First-principles data

Ca<sub>2</sub>Ga<sub>2</sub>O<sub>5</sub> [Pbca]; HSE06 hybrid DFT; atomic volume 12.8 A^3/atom
CoNi4Pd4 [I4/mmm]; r2SCAN meta-GGA; atomic volume 12.8 A^3/atom
NiScO3 [P21/c]; r²SCAN+U; atomic volume 9.6 A^3/atom
CeSn7O16 [P21/c]; HSE06 hybrid DFT; atomic volume 12.4 A^3/atom
Co<sub>2</sub>Al<sub>2</sub>GeO<sub>8</sub> [C2/m]; r²SCAN+U; atomic volume 9.8 A^3/atom
PdSiSe [P213]; r²SCAN+rVV10; atomic volume 17.6 A^3/atom
GaVO4 [Cmcm]; r2SCAN meta-GGA; atomic volume 11.5 A^3/atom
Zn<sub>2</sub>Ge<sub>3</sub>O<sub>8</sub> [P4<sub>3</sub>32]; r2SCAN meta-GGA; atomic volume 10.7 A^3/atom [measured: volume 10.65 Å³/atom (diffraction)]
RbNbO3 [P4mm]; r2SCAN meta-GGA; atomic volume 16.2 A^3/atom [measured: RbNbO3 (P-1): volume 17.27 Å³/atom (diffraction)]
MgBeF4 [Cmcm]; r²SCAN+rVV10; atomic volume 10.3 A^3/atom
Gd<sub>2</sub>YH<sub>3</sub>O<sub>3</sub> [Imm2]; r2SCAN meta-GGA; atomic volume 12.7 A^3/atom
MgAl<sub>4</sub>SiP<sub>6</sub> [I2<sub>1</sub>2<sub>1</sub>2<sub>1</sub>]; r2SCAN meta-GGA; atomic volume 20.6 A^3/atom
La<sub>3</sub>Au<sub>3</sub>Bi<sub>2</sub>Sb<sub>2</sub> [I2<sub>1</sub>3]; HSE06 hybrid DFT; atomic volume 27.0 A^3/atom
LaErSc<sub>2</sub>O<sub>6</sub> [Pmc2<sub>1</sub>]; r2SCAN meta-GGA; atomic volume 12.7 A^3/atom
CsHgSb [Pbca]; r2SCAN meta-GGA; atomic volume 40.1 A^3/atom
ordered Mg<sub>0.9375</sub>Cd<sub>0.0625</sub>Te<sub>2</sub> [R-3]; HSEsol; atomic volume 28.7 A^3/atom
Nb2Zn5Al [P4/mmm]; r2SCAN meta-GGA; atomic volume 14.9 A^3/atom
YAgSe<sub>2</sub> [P3m1]; r2SCAN meta-GGA; atomic volume 26.4 A^3/atom
Mn<sub>2</sub>Ru<sub>4</sub>N [P-3m1]; r2SCAN meta-GGA; atomic volume 12.2 A^3/atom
HfCoAl<sub>2</sub> [Cmcm]; r2SCAN meta-GGA; atomic volume 15.2 A^3/atom
Ge<sub>2</sub>B<sub>2</sub>O<sub>7</sub> [C2/m]; HSE06 hybrid DFT; atomic volume 8.4 A^3/atom
TiMo<sub>2</sub>C<sub>2</sub> [P-3m1]; r2SCAN meta-GGA; atomic volume 11.4 A^3/atom
BeB<sub>2</sub>C<sub>2</sub> [Pmmn]; HSE06 hybrid DFT; atomic volume 7.7 A^3/atom
AgCuIn<sub>2</sub>Te<sub>4</sub> [I-42m]; r²SCAN+rVV10; atomic volume 31.5 A^3/atom
Y<sub>5</sub>N<sub>3</sub>F<sub>4</sub> [C2/m]; r²SCAN+D4; atomic volume 14.2 A^3/atom
SrZnO2 [Cmcm]; r2SCAN meta-GGA; atomic volume 13.8 A^3/atom [measured: SrZnO2 (Pnma): volume 13.90 Å³/atom (diffraction)]
CoAl3O6 [R3]; r²SCAN+U; atomic volume 8.5 A^3/atom
Ca<sub>2</sub>Cu<sub>3</sub>Zn<sub>8</sub>Al<sub>6</sub> [R-3m]; GGA-PBEsol; atomic volume 15.6 A^3/atom
aluminum selenide [R-3c]; r2SCAN meta-GGA; atomic volume 20.5 A^3/atom [measured: Al2Se3 (Cc): volume 24.63 Å³/atom (diffraction)]
Ag2HgSnTe2Se2 [No. 5]; r²SCAN+rVV10; atomic volume 30.2 A^3/atom
Pt2SnSb2Te [P21]; r²SCAN+rVV10; atomic volume 22.8 A^3/atom
ScTeI [Pmmn]; r²SCAN+D4; atomic volume 34.2 A^3/atom